Crystal	Space group	Case	Method	Remark	Result	lab value
geikielite (MgTiO3)	R-3	(0001) surface, 13.9 Å film	DFT-PBEsol	-	electron affinity χ 2.39 eV	-
AlNi₂Y₂	Immm	-	AM05	-	atomic volume 18.2 Å3/atom	-
Cr₂MoN₆Ti₃	P-6	-	AM05	-	maximum local spin moment 0.105 μ_B	-
ordered Hf₀.₅Zr₀.₅Si₀.₂₅Ge₀.₇₅O₄	P-4m2	-	SevenNet-0 (machine-learned potential)	-	ΔH_f -2.72 eV per atom	-
hP12-WB2	P63/mmc	C substituting for B (site 2 of 3), 12.5% C	DFT-r2SCAN	-	DOS near E_F (about ±0.4 eV) 0.392 states/eV per atom	-
HfN₃NbZr	Imm2	(010) face, d_slab = 6.7 Å	DFT (LDA)	doubtful: it includes the strain energy of another functional's geometry	surface energy γ 1.94 J m⁻²	-
AlAsBSb	R3m	(11-20) face, d_slab = 5.8 Å	RPBE	doubtful: it includes the strain energy of another functional's geometry	surface energy γ 0.60 J m⁻²	-
hexagonal MoTe₂	-	Fe_Mo center, site fraction 1/8	rVV10	-	lattice constant a 3.608 Å; c-axis lattice parameter 14.14 Å; ⟨d_NN⟩ (dopant site, 6-fold coordination) 2.696 Å; ΔV/V (per-atom volumes) -0.102 %	-
CdCl₂	P-4m2	isolated sheet, 5 monolayers	r2SCAN+D3(BJ)	-	m_e* 0.40 m_e	-
ordered In₀.₅Ga₀.₅P₀.₇₅As₀.₂₅	Pmm2	-	DFT-PBE	-	ΔH_f -0.30 eV per atom	-
Al5In2GaAs8	I-4m2	-	PET-MAD-S 1.6 (machine-learned potential)	-	polycrystalline shear modulus in the Voigt-Reuss-Hill approximation 35.16 GPa; Young's modulus (Voigt–Reuss–Hill average) 89.22 GPa; highest Γ-point phonon frequency of the simulation cell 360.4 cm^-1; energy relative to the composition-weighted average of InGa₃As₄ and Al₃InAs₄ in their P-43m forms 0.612 meV atom⁻¹	-
ScHf3Al12	P4mm	neutral Hf vacancy (site 2 of 3), 32-atom cell, from the pure elements	DFT-PBE	-	energy of formation 2.30 eV	-
BiS₃Sb	R3m	isolated sheet, number of layers: 1	DFT (LDA)	-	cleavage energy E_cl 0.32 J m⁻²	-
CoGe	-	(100)-oriented film, slab thickness of about 11 Å	DFT-PBEsol	-	work function Φ 4.56 eV	-
ordered W₀.₅Mo₀.₅Se₀.₅Te₁.₅	P2₁/m	isolated sheet, 2 monolayers	r2SCAN+rVV10	-	ionisation energy 5.16 eV	-
Hg₂MgS₂Se	P3m1	(11-20) face, d_slab = 8.4 Å	DFT-PBE	-	electron affinity χ 4.46 eV	-
Mn₃Pt	P6₃/mmc	(0001) face, d_slab = 7.9 Å	DFT-r2SCAN	doubtful	calculated E_gap 0.00 eV	bulk Mn3Pt (cubic L1_2, Pm-3m): band gap = 0 eV (metallic, no gap)
Al₄CuRu	R-3m	Zn_Al center (10-fold site), doped with 6.25% zinc	DFT (LDA)	-	lattice constant a 4.034 Å; c-axis lattice parameter 20.20 Å; ⟨d_NN⟩ (dopant site, 10-fold coordination) 2.728 Å; ΔV/V (per-atom volumes) -0.239 %	-
CGeOSSi	Cc	-	MACE-MPA-0 (machine-learned potential)	-	ΔH_f -0.55 eV per atom	-
NiSi	Pmmn	(010) face, d_slab = 8.2 Å	DFT-r2SCAN	doubtful: it includes the strain energy of another functional's geometry	surface energy γ 1.78 J m⁻²	-
MoAl5	P6322	(10-10) surface, 8.5 Å film	MACE-MPA-0 (machine-learned potential)	-	surface energy γ 1.93 J m⁻²	-
chalcopyrite MgP₂Si	-	-	DFT-r2SCAN	-	bulk elastic modulus 80 GPa	-
Al₃Ru₂	I4/mmm	In_Al center (next to 9 Al and 5 Ru), site fraction 1/27	DFT-r2SCAN	-	DOS near E_F (about ±0.4 eV) 0.287 states/eV per atom	-
In2GaAs2Sb	Imm2	-	PET-MAD-S 1.6 (machine-learned potential)	-	atomic volume 28.5 Å3/atom	-